Computed values

r²SCAN+rVV10 predicts that magnesium sulphide [No. 194] has a volumetric mass density of 2.23 g/cm3, an energy above the lowest-energy combination of other phases of 68 meV/atom and an atomisation energy per atom of 4.08 eV per atom. Experiment gives MgS (Fm-3m) a cohesive energy of 739 kJ/mol (heats of formation). Experiment gives MgS (NaCl type, Fm-3m) a density of 2.66 g/cm³.
HSE06 predicts that K3AsO4 [No. 121] has a theoretical direct gap Eg^dir of 5.23 eV, a volumetric mass density of 2.80 g/cm3 and an energy above the lowest-energy combination of other phases of 41 meV/atom. Experimentally, K3AsO4 (phase not stated) has a density of 2.8 g/cm³ (298 K).
r²SCAN+rVV10 predicts that Cs2NiVCl6 [Fm-3m] has a volumetric mass density of 4.00 g/cm3, an energy above the lowest-energy combination of other phases of 81 meV/atom and an atomisation energy per atom of 3.74 eV per atom.
r²SCAN+rVV10 predicts that TlInCl2 [No. 62] has a ΔHf of -1.10 eV per atom.
r2SCAN gives ScRhPt2 [No. 123] a volumetric mass density of 14.51 g/cm3, an energy above the lowest-energy combination of other phases of -21 meV/atom, an atomisation energy per atom of 6.19 eV per atom and a density of states at the Fermi energy of 0.77 per eV per atom.
r²SCAN+rVV10 predicts that NiMnN [No. 123] has a ΔHf of -0.19 eV per atom.
PBE gives UMo4Ir15 [No. 166] (compare: mixture) an equilibrium volume V0 (GGA-PBE) of 15.04 Å^3/atom and a PBE formation energy of -0.364 eV per atom.
r2SCAN predicts that YMnCu [No. 12] has a volumetric mass density of 5.89 g/cm3, an atomisation energy per atom of 3.86 eV per atom and a density of states at the Fermi energy of 0.83 per eV per atom.
PBE gives pyrite cobalt disulfide a net spin moment of 0.33 μ_B/atom. In the lab, CoS2 (Pa-3) shows a saturation moment per atom of 0.3 μB (cubic pyrite).
r²SCAN+rVV10 gives caesium lead iodide [No. 11] a volumetric mass density of 5.04 g/cm3, an energy above the lowest-energy combination of other phases of 56 meV/atom and an atomisation energy per atom of 2.79 eV per atom.
r2SCAN predicts that NbBeAlH8 [P-42m] has a V/N of 8.8 Å^3/atom.
r2SCAN predicts that LiSi2N3 [No. 36] has a volumetric mass density of 3.00 g/cm3, an energy above the lowest-energy combination of other phases of -108 meV/atom and an atomisation energy per atom of 5.54 eV per atom.
PBE gives Gd2Be2O5 [No. 9] a V/N of 10.8 Å^3/atom.
r²SCAN+U+rVV10 gives Cs3HgMn2Br9 [R3m] a ΔHf of -1.48 eV per atom.
r²SCAN+rVV10 gives GdCr2 [No. 5] a maximum local magnetic moment of 7.18 μB, a magnetic polarization J of 0.00 T, an absolute spin polarisation at the Fermi level of 0.0 % and an energy of the lowest non-ferromagnetic order relative to the ferromagnetic state of -400 meV per magnetic atom.
HSE06 predicts that LiVF3 [No. 148] has a V/N of 11.0 Å^3/atom.